First-principles data

PBE predicts that GaInN₂ [Pna2₁] has an atomic volume of 13.8 Å³ per atom.
Stillinger-Weber (force field) gives wurtzite gallium nitride [P6₃mc] (-2% [11̄00] uniaxial strain) a ΔE vs. the undeformed cell of 4.035 meV per atom and a σ_uniaxial (tensile > 0) of -5.580 GPa.
LDA gives Cd2ZnN2 [I4/mmm] (remark: doubtful: it includes the strain energy of another functional's geometry) a formation energy from the elements of 0.31 eV/atom.
LDA predicts that CoNiSnSi [P4mm] (-1.5% biaxial strain in the (001) plane) has an atomic volume of 13.1 Å³ per atom.
LDA gives VGaCs₄P₄ [I222] a formation energy from the elements of -0.51 eV/atom.
PBE predicts that LuH₃O₃ [P6₃] ((112̄0) plane strained biaxially by -1.5%) has an electron effective mass m* of 0.46 m_0.
PBE0@PBE predicts that LuAlO3 [R3m] (-2% biaxial strain in the (0001) plane) has a calculated minimum vertical band gap of 6.375 eV.
PW91 predicts that 1T-PdSe2 [P-3m1] (at 3 GPa) has an atomic volume of 19.6 Å³ per atom. Experiment gives PdSe2 (Pbca) at ambient pressure a volume of 21.20 Å³/atom (diffraction).